Calculated properties

KNa2PO3S (space group Cm), -1.5% biaxial strain in the (001) plane | PBEsol | static dielectric constant: 6.9
FrAu2CuSe2 (space group C2/m), -2% uniaxial strain along [010] | TASK | theoretical smallest direct gap: 2.438 eV
ZrO2 (space group P42/nmc) | PBEsol (remark: without LO-TO splitting) | highest zone-center phonon frequency: 642 cm⁻¹ [observed: highest zone-centre phonon = 648 cm⁻¹ (tetragonal, powder, Raman spectroscopy)]
NbSe2Cl2 (space group C2/m) | rev-vdW-DF2 | theoretical smallest direct gap: 0.473 eV
Ni3ZnC (space group Pm-3m), +1.6% biaxial strain in the (001) plane, other dimensions held | r2SCAN | mean distance to the nearest neighbour: 2.037 Å | shortest distance from Zn to its first shell of neighbours: 2.660 Å | longest distance from Zn to its first shell of neighbours: 2.681 Å
NiAu2Zn (space group Fm-3m) | optB88-vdW | volume: 15.2 Å³ per atom
2H-germanium, +2% uniaxial strain along [1-100], other dimensions held | GFN1-xTB (tight binding) | lowest optical phonon at the zone centre (negative if imaginary): 50.61 cm⁻¹
Y2ZnIn (space group Fm-3m), +1% biaxial strain in the (110) plane | TASK | density of states within about 0.2 eV of the Fermi level: 0.557 states/eV per atom | mean Fermi velocity: 4.723 10⁵ m/s